Computed values

TaNb6WC4 (space group P3m1), at 4 GPa; PET-OMat-S (machine-learned potential); volume per atom: 14 A^3/atom
Ag₂MgGeSe₄ (space group Fmm2); PBEsol; volume per atom: 25 A^3/atom
BiTh (space group Imma); HSEsol+SOC; density of states within about 0.4 eV of the Fermi energy: 0.792 states/eV per atom
MoRu3 (space group Pmm2), -1% uniaxial strain along [010]; SCAN; density of states within about 0.2 eV of the Fermi energy: 0.849 states/eV per atom; mean magnitude of the group velocity on the Fermi surface: 4.719 10⁵ m/s
Ag2ZnSiS4 (space group Pc), +1.5% uniaxial strain along [010]; SCAN0; calculated E_gap: 3.9 eV; vs experimental value: unstrained Ag2ZnSiS4 (Pc): optical gap 3.28 eV
CuCdCa₂O₄ (space group Cmmm); r2SCAN; calculated E_gap: 0.0 eV
Zn₂BaSi (space group R3m); r2SCAN; ρ_calc: 5.152 g/cc; average nearest-neighbor distance: 2.751 Å; lattice constant a: 4.247 Å; unit-cell edge length c: 18.33 Å; average of the 6 shortest interatomic distances from the Zn site: 2.630 Å
MnNb₄ (space group I4/m); r2SCAN; volume per atom: 17 A^3/atom
α-quartz silica (space group P3₁21); rev-vdW-DF2; calculated Eg^dir: 6.469 eV; vs experimental value: SiO2 (P42/mnm): optical gap 8.75 eV (single crystal, 290 K, optical absorption threshold)
ZnAu₂PdY₄ (space group R-3m), lattice fixed to that of Y₄PdCu₂Zn; r2SCAN; average nearest-neighbor distance: 2.991 Å; average of the 14 shortest interatomic distances from the Au site: 3.233 Å
IrCo₄Ti (space group F-43m); PBEsol; volume per atom: 12 A^3/atom
AlZnAgPd (space group P4/nmm); HSEsol (remark: doubtful: it includes the strain energy of another functional's geometry); energy relative to the ordered F-43m structure: -17.71 meV/atom
ZrUCsTe₅ (space group Pmma); PBEsol+SOC; density of states within about 0.4 eV of the Fermi energy: 0.832 states/eV per atom; maximum site-projected spin moment: 1.439 μB; largest orbital moment magnitude on any atom: 2.140 μB
Cd₂Mg₂TeSe₃ (space group P1); PBEsol; volume per atom: 29 A^3/atom
Lu₂YLa₃O₉ (space group P3m1), +1% uniaxial strain parallel to [0001]; PBE0; calculated E_gap: 6.1 eV
Al₅CuIrTa (space group P3m1); PET-OMat-S (machine-learned potential); lowest zone-center optical phonon frequency (negative if imaginary): 75.03 cm^-1
CrZnO₂ (space group Cmmm); r2SCAN; magnetic moment: 0.0 μB/atom
POCl3 (space group Pmn21), at 1.5 GPa; HSE06+D3; longest center-to-vertex distance in the P coordination polyhedron: 1.452 Å; volumetric strain: -16.21 %
Pd₇Pt₃Fe₂ (space group C2/m), sheared by +3.6% between the [010] and [100] axes; mTASK; magnetic moment: 0.8 μB/atom
GePtS₃Se (space group Pm); rev-vdW-DF2; volume per atom: 20 A^3/atom
ZnNiZrSi₂ (space group I-4m2); PBEsol; C33: 257.2 GPa; C44: 74.64 GPa; Poisson's ratio from the Hill-averaged bulk and shear moduli: 0.299; polycrystalline longitudinal sound velocity: 6.329 km s⁻¹; transverse elastic wave velocity in the polycrystal: 3.391 km s⁻¹; elastic Debye temperature θD: 466.4 K
silver aluminium sulfide (space group P3m1); HSE06; volume per atom: 18 A^3/atom; vs experimental value: volume 18.14 Å³/atom (diffraction)
AlIrCoTi (space group P4₂22); N12; density of states within about 0.4 eV of the Fermi energy: 0.595 states/eV per atom; degree of spin polarisation around EF: 22.92 %; maximum site-projected spin moment: 0.911 μB
MnSn2 (space group P4/mmm); PET-OMat-S (machine-learned potential) (remark: not the ground state); volume per atom: 23 A^3/atom; vs experimental value: MnSn2 (I4/mcm): volume 20.13 Å³/atom (diffraction)